When a sheet of HfTe$_{2}$ (space group P$\bar{3}$m1) (1 ML) is calculated with SCAN, the E$_{vac}$ − E$_{F}$ is 4.79 eV.
When a (11$\bar{2}$0)-oriented surface of PtTe$_{2}$ (space group P$\bar{3}$m1) (film 4.1 angstroms in thickness) is calculated with PBEsol, the E$_{vac}$ − E$_{F}$ is 4.18 eV. Measurements on PtTe2 (1T, P-3m1) find a work function of 4.65 eV (single crystal, (001) face, ultraviolet photoelectron spectroscopy).